{"compound": "Sr6P3N", "space_group": "R-3", "method": "HSE06", "volume [Å³/atom]": 31.6}
{"compound": "Sr2GeO4", "space_group": "Pna21", "method": "HSE06", "volume [Å³/atom]": 15.0}
{"compound": "Rb3AsS4", "space_group": "Pnma", "method": "r²SCAN", "volume [Å³/atom]": 31.4}
{"compound": "ZnSb2O6", "space_group": "P42/mnm", "method": "r²SCAN", "volume [Å³/atom]": 11.3, "experiment": "volume 11.19 Å³/atom (diffraction)"}
{"compound": "lanthanum magnesium germanide LaMg4Ge2", "space_group": "P42/mnm", "method": "r²SCAN", "volume [Å³/atom]": 22.2}
{"compound": "SrAl2SiO3N2", "space_group": "P212121", "method": "r²SCAN", "volume [Å³/atom]": 12.7}
{"compound": "ordered Sr1.25Ca0.75Si", "space_group": "Pm", "method": "r²SCAN", "volume [Å³/atom]": 31.1}
{"compound": "Rb16K7CuRh8Cl48", "space_group": "Cm", "method": "PBEsol", "volume [Å³/atom]": 31.4}
{"compound": "hafnium niobium carbide Hf4NbC5", "space_group": "R-3m", "method": "PBEsol", "volume [Å³/atom]": 12.0}
{"compound": "calcium praseodymium tantalum nitride CaPr2Ta2N6", "space_group": "I4/mmm", "method": "r²SCAN", "volume [Å³/atom]": 14.6}
{"compound": "Ho2Ni2Pb intermetallic", "space_group": "Cmmm", "method": "r²SCAN", "volume [Å³/atom]": 20.3}
{"compound": "praseodymium dysprosium yttrium oxide Pr17Dy6YO36", "space_group": "P1", "method": "r²SCAN", "volume [Å³/atom]": 16.9}